{"compound": "C2H2N6O4", "space_group": "P2_1/c", "system": "at a pressure of 3 GPa", "method": "r2SCAN+D3(BJ)", "V/N [Å3/atom]": 9.6, "observed": "C2H2N6O4 (P21/c) at ambient pressure: volume 11.47 Å³/atom (293 K, diffraction)"}
{"compound": "Li5HF4", "space_group": "R-3m", "system": "(0001) plane strained biaxially by +3%", "method": "DD-RSH-CAM", "remark": "doubtful: the k-mesh, or the interpolation on it, may be too coarse", "calculated band gap [eV]": 9.07}
{"compound": "Cu6InSn2", "space_group": "C2/m", "system": "on the lattice of Au6InSn2", "method": "AM05", "calculated band gap [eV]": 0.00}
{"compound": "ordered Mg0.25Zn0.75Ni", "space_group": "P4/mmm", "method": "r2SCAN", "DOS within ~0.2 eV of E_F [states/eV per atom]": 0.268, "arithmetic mean of the Voigt and Reuss shear moduli [GPa]": 66.95, "E_VRH [GPa]": 174.4, "elastic modulus C11 [GPa]": 230.4, "elastic modulus C12 [GPa]": 81.41, "elastic modulus C13 [GPa]": 132.6}
{"compound": "ZnRhSi2", "space_group": "P4/nmm", "system": "+3% uniaxial strain parallel to [010]", "method": "HSE06", "DOS within ~0.2 eV of E_F [states/eV per atom]": 0.246, "energy difference ΔE with respect to the unstrained lattice [meV/atom]": 0.584, "σ_uniaxial (tensile > 0) [GPa]": 0.982}
{"compound": "Mg2NiLi", "space_group": "Fm-3m", "method": "PBEsol", "elastic modulus C44 [GPa]": 45.68, "Poisson's ratio (Hill)": 0.260, "longitudinal wave speed c_L in a polycrystal [km/s]": 5.752, "transverse sound velocity v_t of the polycrystalline aggregate [km/s]": 3.276, "Debye temperature from elastic constants [K]": 434.4}
{"compound": "RhCo4Ga5", "space_group": "P4/mmm", "system": "-0.5% uniaxial strain parallel to [001]", "method": "SevenNet-l3i5 (machine-learned potential)", "V/N [Å3/atom]": 12.4}
{"compound": "zinc-blende SiGe", "space_group": "F-43m", "system": "-3.6% uniaxial strain along [001]", "method": "GFN1-xTB (tight binding)", "V/N [Å3/atom]": 22.9}
{"compound": "Sc6Ru4CuAu", "space_group": "I4/mmm", "system": "applied [100]–[001] shear of +4.5%", "method": "r2SCAN-L", "DOS within ~0.4 eV of E_F [states/eV per atom]": 0.496}
{"compound": "Ba2BiSbO6", "space_group": "Cm", "method": "PBEsol", "ΔH_f [eV per atom]": -2.12}
{"compound": "Ag", "space_group": "Im-3m", "system": "+1.2% uniaxial strain parallel to [001]", "method": "LDA", "DOS within ~0.2 eV of E_F [states/eV per atom]": 0.285, "average Fermi velocity [10⁵ m/s]": 13.65, "energy difference ΔE with respect to the unstrained lattice [meV/atom]": -1.076, "σ_uniaxial (tensile > 0) [GPa]": -1.330}
{"compound": "MoTiTe4", "space_group": "P-6m2", "method": "PET-OMAD-S (machine-learned potential)", "remark": "doubtful: it includes the strain energy of another functional's geometry", "ΔH_f [eV per atom]": -0.42}
{"compound": "BaAg2C2O6", "space_group": "P-3", "method": "rev-vdW-DF2", "V/N [Å3/atom]": 15.5}
{"compound": "Cl", "space_group": "Cmce", "method": "vdW-DF-cx", "m_h* (harmonic average over directions) [m_0]": 3.415}
{"compound": "CuCd2GaS4", "space_group": "Pmn2_1", "system": "same cell size and shape as CuCd2GaSe4", "method": "GW (G₀W₀@r2SCAN)", "strong-absorption onset (α = 10 μm⁻¹) [eV]": 2.649, "reflectivity at 589 nm [%]": 20.73, "index of refraction n for 589 nm light": 2.646, "index of refraction n for 193 nm light": 2.033, "absorption index k at 193 nm": 1.293}
{"compound": "Al3S4", "space_group": "Fd-3m", "method": "r2SCAN", "ΔH_f [eV per atom]": -1.08}
{"compound": "CdTe2O5", "space_group": "C2/c", "method": "HSE06", "calculated band gap [eV]": 3.34}
{"compound": "Ni3Cd", "space_group": "I4/mmm", "system": "antiferromagnetic order between adjacent (100) planes", "method": "PBEsol", "remark": "doubtful: the run may have ended in a false, metastable or unconverged electronic or spin state", "DOS within ~0.4 eV of E_F [states/eV per atom]": 1.398, "largest single-site spin moment (m_max) [Bohr magnetons]": 0.366, "E − E(FM start) [meV per Ni atom]": 3.39}
{"compound": "PtMn", "space_group": "P4/mmm", "system": "(100) plane strained biaxially by +3%", "method": "HSE06", "remark": "doubtful: the run may have ended in a false, metastable or unconverged electronic or spin state", "DOS within ~0.4 eV of E_F [states/eV per atom]": 0.282}
{"compound": "MoAu4", "space_group": "I4/mmm", "method": "vdW-DF-cx", "DOS within ~0.2 eV of E_F [states/eV per atom]": 0.446}
{"compound": "cinnabar-type HgSe", "space_group": "P3221", "system": "at 2 GPa", "method": "r2SCAN+D3(BJ)", "relative volume change [%]": -6.174}
{"compound": "MnCu4S5", "space_group": "I-4", "system": "biaxially strained by +2% in the (001) plane, cell otherwise fixed", "method": "BEEF-vdW", "remark": "doubtful: the smearing may have much effect on the result", "magnetization M [μB per atom]": 0.11}
{"compound": "ordered Mg0.375Hg0.625S", "space_group": "R3m", "system": "at a pressure of 1 GPa", "method": "HSE06", "calculated band gap [eV]": 1.32}
{"compound": "MgAg2MnO4", "space_group": "P2/m", "system": "biaxially strained by -2.25% in the (001) plane, cell otherwise fixed", "method": "PBEsol+DMFT", "calculated band gap [eV]": 1.49}